{"formula": "AlN3Sc2", "sg": "Cmc21, #36", "case": "(100)-oriented surface, 10.6 Å film", "xc": "DFT (PBEsol)", "mean distance to the nearest neighbour [Å]": 1.965, "distance between the film's outermost nuclei [Å]": 8.719, "shortest distance between two atoms [Å]": 1.902}
{"formula": "Nb3S4", "sg": "P63/m, #176", "case": "(0001)-oriented surface, 6.7 Å film", "xc": "DFT (PBEsol)", "surface energy [J/m2]": 1.20}
{"formula": "TeSe11", "sg": "C2", "xc": "rVV10", "bulk modulus [GPa]": 26}
{"formula": "YInO3", "sg": "R32", "case": "neutral Y vacancy, 30-atom cell, from the pure elements", "xc": "MACE-MPA-0+D3(BJ) (machine-learned potential)", "formation energy [eV]": 12.97}
{"formula": "Ag (silver)", "case": "(110)-oriented surface, 5.7 Å film", "xc": "revPBE+D3(BJ)", "remark": "doubtful", "density of states within about 0.2 eV of the Fermi level [states/eV per atom]": 0.306}
{"formula": "CN3Zr4", "sg": "Pm-3m, #221", "xc": "PET-OMat-S (machine-learned potential)", "energy of mixing from ZrN and ZrC in the Fm-3m structure [meV/atom]": -33.49}
{"formula": "ordered Sn0.0625Si0.4375Ge0.5", "sg": "F-43m, #216", "xc": "MACE-MPA-0 (machine-learned potential)", "formation energy [eV/atom]": 0.05}
{"formula": "TiS3 (titanium trisulfide)", "sg": "P21/m, #11", "case": "ultrathin sheet, 2 layers", "xc": "PBE+D3(BJ)", "ionization potential [eV]": 5.38}
{"formula": "C3HfTa2", "sg": "Immm, #71", "case": "neutral vacant carbon site (Va_C) (site 1 of 2), 30-atom cell, from the pure elements", "xc": "DFT-LDA", "formation energy [eV]": 0.88}
{"formula": "ZnAl2O4 (zinc aluminate)", "sg": "I41/amd, #141", "case": "antimony-for-zinc substitution (Sb_Zn), 1 in 4", "xc": "PW91", "calculated widest gap near the Fermi level [eV]": 2.328, "calculated gap between filled and empty levels [eV]": 0.000}
{"formula": "antifluorite Na2S", "sg": "Fm-3m", "case": "(110) surface, 13.9 Å film", "xc": "HSE06@PBE", "calculated smallest direct gap [eV]": 3.257}
{"formula": "C2HfSi", "sg": "P3m1, #156", "xc": "DFT (PBEsol)", "remark": "doubtful", "mean electronic relative permittivity": 11.70, "long-wavelength refractive index (mean over directions)": 3.421}
{"formula": "Hf3S5Se", "sg": "Cm", "case": "sheet, 1 layer", "xc": "rVV10", "remark": "doubtful: it includes the strain energy of another functional's geometry", "formation energy [eV/atom]": -1.54}
{"formula": "stannite-type CFTSe", "case": "neutral carbon at an interstitial site (C_i), 32-atom cell", "xc": "r2SCAN meta-GGA", "largest shift of a host atom [Å]": 0.963}
{"formula": "InGa3Se3S", "sg": "P3m1", "case": "neutral H interstitial, 32-atom cell, from the pure elements", "xc": "PBE+D3(BJ)", "formation energy [eV]": 1.46}
{"formula": "Ag2Mg", "sg": "Cmcm, #63", "xc": "DFT (PBEsol)", "formation energy [eV/atom]": -0.19}
{"formula": "AlGaIn2N6Sc2", "sg": "Cm, #8", "xc": "SevenNet-l3i5 (machine-learned potential)", "formation energy [eV/atom]": -0.82}
{"formula": "Mo3Se2S4", "sg": "P1", "xc": "PBE+D3(BJ)", "volume [Å³/atom]": 18.1}
{"formula": "BaSi2 (barium disilicide)", "sg": "P6/mmm, #191", "xc": "DFT (PBEsol)", "density of states within about 0.2 eV of the Fermi level [states/eV per atom]": 0.582}
{"formula": "AlInN5Sc3", "sg": "Cm, #8", "case": "neutral vacant scandium site (Va_Sc) (site 3 of 3), 30-atom cell", "xc": "DFT-LDA", "remark": "doubtful", "net spin moment of the cell [μB]": 0.422, "largest spin moment on one atom [μB]": 0.042}
{"formula": "AlCd", "sg": "R-3m, #166", "case": "(10-10)-oriented surface, 4.3 Å film", "xc": "PBE+D3", "surface energy [J/m2]": 0.81}
{"formula": "Al2Ga3InSb6", "sg": "Cm, #8", "case": "(010)-oriented surface, 13.1 Å film", "xc": "LAK", "electron affinity [eV]": 3.84}
{"formula": "Pt (platinum)", "case": "(110)-oriented surface, 6.9 Å film", "xc": "RPBE+SOC", "work function [eV]": 4.91, "experiment": "work function = 5.4 eV ((110) face)"}
{"formula": "LaScY2O6", "sg": "Cm", "xc": "DFT (PBEsol)", "formation energy [eV/atom]": -3.55}